1. Li3Cu13 [Amm2]: r2SCAN mass per unit volume 7.60 g/cm^3, energy above the convex hull of competing phases 17 meV per atom, cohesive energy Ec 3.46 eV atom⁻¹, density of states at the Fermi energy 0.30 per eV per atom
2. tetradymite-type Sb2SeTe2 [R-3m]: r²SCAN+rVV10 incompressibility 31 GPa [measured: bulk modulus 44 GPa (powder, high-pressure X-ray diffraction)]
3. C3Sc4 [I-43d], (1 0 0) slab: band alignment in G0W0 (on r²SCAN's bands) IP (G0W0) 3.39 eV, electron affinity χ of the lowest-energy surface from G_0W_0 2.40 eV
4. AgAlHg2Se4 [I-42m]: HSE06 theoretical E_gap 0.95 eV
5. CaMnO6Zr2 [R3]: r²SCAN+U maximum atomic magnetic moment μ_max 4.25 μ_B, magnetization 0.00 T, energetic preference for ferromagnetism over the lowest-lying alternative ordering -2 meV per magnetic atom
6. SSb2 [P2_1/m]: r²SCAN+rVV10 G 12 GPa, tensile modulus 29 GPa
7. LuAP (AlLuO3), compare: mixture: LDA LDA equilibrium volume 9.60 Å³ per atom, E_f (LDA) -3.700 eV atom⁻¹
8. AuCdCsS2 [Cmme]: r2SCAN incompressibility 22 GPa
9. α-O7V2Zn2: a search for hops corrected in HSE06 (with a learned potential, which alone relaxed some or all structures) copper interstitial migration energy along the most favorable pathway (HSE06) 0.219 eV
10. CoFeZr [Imma], (1 2 1) slab: r2SCAN E_surf 2.33 J m⁻²
11. C3Cr2V2 [Cmcm], (1 3 1) slab: r2SCAN E_surf 2.23 J m⁻²
12. AlFe8Ta2Ti [P3m1]: r2SCAN maximum atomic magnetic moment μ_max 2.44 μ_B, magnetization 1.12 T, Fermi-level spin polarization magnitude 19 %, energetic preference for ferromagnetism over the lowest-lying alternative ordering 23 meV per magnetic atom
13. Cs2LiNbO4 [Cmc21]: derived from the study of a defect (r²SCAN, against HSE06's band edges), and from the study of self-trapping (r²SCAN, with the carrier's self-interaction removed) energy to replace an electron hole with H⁺ -1.40 eV
14. VSe5 [P-1]: r²SCAN+rVV10 maximum atomic magnetic moment μ_max 1.41 μ_B, magnetization 0.00 T, Fermi-level spin polarization magnitude 0.00 %
15. GeKP [P6_3mc]: r²SCAN+rVV10 theoretical E_gap 1.01 eV
16. AsGe2Pd8 [C2/m], (1 0 0) slab: r2SCAN E_surf 1.32 J m⁻²
17. GeS4Sb2 [R3m]: the study of doping limits (r²SCAN+rVV10, against HSE06's band edges) lowest Fermi level attainable by p-type doping, referenced to the VBM 0.44 eV
18. Zn16Si16Sb31N [C2], (11-1) surface: r2SCAN E_surf 0.58 J m⁻²
19. Mg3SeTe2 [Cc]: an optimally tuned hybrid (PBE-based, with a spin-orbit correction) theoretical lowest direct band gap minus fundamental band gap from the optimally tuned hybrid 0.00 eV
20. PbMg15Ta8N24 [P1]: r²SCANh bandgap calculated with spin–orbit coupling (SOC) 2.61 eV, mass per unit volume 6.06 g/cm^3, energy above the convex hull of competing phases 103 meV per atom
21. CuAu-ordered CuInTe2 [P-4m2]: r²SCAN+rVV10 elongation of the crystal's equilibrium form 1, particle flatness (Wulff model) 1.36, average surface energy γ_avg of the Wulff particle 0.48 J m⁻², formation energy of a 5-nanometer particle -0.212 eV atom⁻¹, equilibrium morphology sphericity 0.91
22. Al2LiPd [Fm-3m], (2 2 1) slab: PBEsol WF 3.84 eV
23. SbSc2Se [Pmmn]: r²SCAN+rVV10 mass per unit volume 5.22 g/cm^3, energy above the convex hull of competing phases 34 meV per atom, cohesive energy Ec 4.96 eV atom⁻¹, density of states at the Fermi energy 0.43 per eV per atom
24. Au2CaP4 [Fddd]: r2SCAN net magnetic moment μ 0.00 μ_B/atom
25. BaO6Pt2 [P-31m]: r2SCAN net magnetic moment μ 0.00 μ_B/atom
26. I3LiPb [P2_1/m], (2 0 1) slab: r²SCAN+rVV10 E_surf 0.20 J m⁻²
27. RhRu6Ta5 [Immm]: PBEsol average volume per atom 15.2 Å³ per atom
28. MnTa [Pm-3m], (2 1 0) slab, nonmagnetic calculation: PBEsol E_surf 3.60 J m⁻²
29. BTb [Cmcm], (0 1 0) slab: r²SCAN+D4 WF 3.46 eV
30. N2Pt [Pa-3], Ir_Pt center: derived from HSE06 and from a hydrogen-like model (on r²SCAN's band mass) ΔE between dopant acceptor level EA and nearest band edge 0.01 eV
31. Se2Si [P2_1/c]: r²SCAN+rVV10 average volume per atom 27.1 Å³ per atom [measured: Se2Si (Ibam): volume 28.28 Å³/atom (diffraction)]
32. Rh5SbSc2 [Pbam]: r2SCAN mass per unit volume 9.69 g/cm^3, energy above the convex hull of competing phases -108 meV per atom, cohesive energy Ec 5.57 eV atom⁻¹, density of states at the Fermi energy 0.54 per eV per atom